Computed values

LDA predicts that ordered RbMgAs0.5Sb0.5 in P4mm has an atomic volume of 29 Å^3/atom.
r2SCAN predicts that Sr2LaNbO6 in Fm-3m has an atomic volume of 16 Å^3/atom.
SevenNet-l3i5 (machine-learned potential) predicts that HgSn3Pb2Te6 in Cm has an atomic volume of 33 Å^3/atom.
r2SCAN+rVV10 gives Ti6SeO5 in P-62m an atomic volume of 11 Å^3/atom.
LDA gives ordered In0.5Ga0.25Al0.25N in P3m1 an atomic volume of 13 Å^3/atom.
rVV10 gives ZrW3Se7Te in P3m1 an atomic volume of 23 Å^3/atom.
r2SCAN+D3(BJ) predicts that MgSiAs2 (magnesium silicon arsenide) in Pna2_1 has an atomic volume of 23 Å^3/atom.
In the lab, RbLaO2 (R-3m) shows a volume of 19.82 Å³/atom (diffraction). LDA gives RbLaO2 in R3m an atomic volume of 19 Å^3/atom.